crystal & space group & system & experiment & theory & result \\
\hline
SnMnTeO6 & P321 & - & - & r²SCAN+U & formation energy -1.69 eV per atom \\
BiMn2O2(AsO4) & Pnma & - & - & r²SCAN+U & max. atomic moment 4.17 μB; spontaneous magnetization 0.00 T; energetic preference for ferromagnetism over the lowest-lying alternative ordering -12 meV per magnetic atom \\
In3Mn & P4_2/mnm & (001) surface plane & - & r²SCAN & E_vac − EF 4.08 eV \\
Mg2PdAg & P4/mmm & - & - & r²SCAN & ρ_calc 6.46 g cm⁻³; energy relative to the most stable decomposition products 0 meV atom⁻¹; atomization energy per atom 3.06 eV per atom; D(EF) 0.32 per eV per atom \\
CoFeB & Ima2 & (110) surface plane & - & r²SCAN & surface energy 2.76 J/m^2 \\
Ga2Ir & Cmcm & - & - & r²SCAN & ρ_calc 12.00 g cm⁻³; energy relative to the most stable decomposition products -2 meV atom⁻¹; atomization energy per atom 4.77 eV per atom; D(EF) 0.17 per eV per atom \\
PtTe5 & P2/m & - & - & derived from r²SCAN and from the RPA on the volume (on r²SCAN's orbitals) & RPA-induced shrinkage 2.7 % \\
SiAs4Te7 & P-3m1 & - & - & r²SCAN & formation energy 0.06 eV per atom \\
quaternary Heusler SnRhCoMn & - & - & - & r²SCAN & atomic volume 14.4 Å^3/atom \\
Al4CO4 & Cmc2_1 & - & - & SCAN & net spin moment 0.00 μ_B/atom \\
ScNbFe4 & F-43m & - & Sc0.5Nb0.5Fe2 (alloy, P63/mmc): saturation moment per atom = 0.1433 μB (4 K, magnetometry) & r²SCAN & net spin moment 1.19 μ_B/atom \\
Sc2Ba3O6 & I4/mmm & (001) surface plane & - & r²SCAN & IP 4.01 eV \\